Ba4Sr5Mn8TiO27 (R3m), pH: 7 / a Pourbaix diagram (r2SCAN, with tabulated energies of ions and oxides) / ΔG_pbx (pH 7, 1.23 V): 0.20 eV/atom / fraction of atoms, not counting oxygen and hydrogen, that pass into solution or the gas phase at pH 7 and a potential of 1.23 V: 44 % / volume ratio of oxygen-containing solid products to the parent phase at pH 7 and 1.23 V: 0.5
triclinic Pb12Ti11TcO35F (P1), pH: 7 / a Pourbaix diagram (r2SCAN, with tabulated energies of ions and oxides) / ΔG_pbx (pH 7, 1.23 V): 0.09 eV/atom / fraction of atoms, not counting oxygen and hydrogen, that pass into solution or the gas phase at pH 7 and a potential of 1.23 V: 8 % / volume ratio of oxygen-containing solid products to the parent phase at pH 7 and 1.23 V: 1.0
tetragonal strontium tungstate, pH: 7 / a Pourbaix diagram (r2SCAN, with tabulated energies of ions and oxides) / ΔG_pbx (pH 7, 1.23 V): 0.02 eV/atom / fraction of atoms, not counting oxygen and hydrogen, that pass into solution or the gas phase at pH 7 and a potential of 1.23 V: 100 % / volume ratio of oxygen-containing solid products to the parent phase at pH 7 and 1.23 V: 0.0
scandium aluminate perovskite (Pnma), pH: 7 / a Pourbaix diagram (r2SCAN, with tabulated energies of ions and oxides) / ΔG_pbx (pH 7, 1.23 V): 0.02 eV/atom / fraction of atoms, not counting oxygen and hydrogen, that pass into solution or the gas phase at pH 7 and a potential of 1.23 V: 0.00 % / volume ratio of oxygen-containing solid products to the parent phase at pH 7 and 1.23 V: 1.6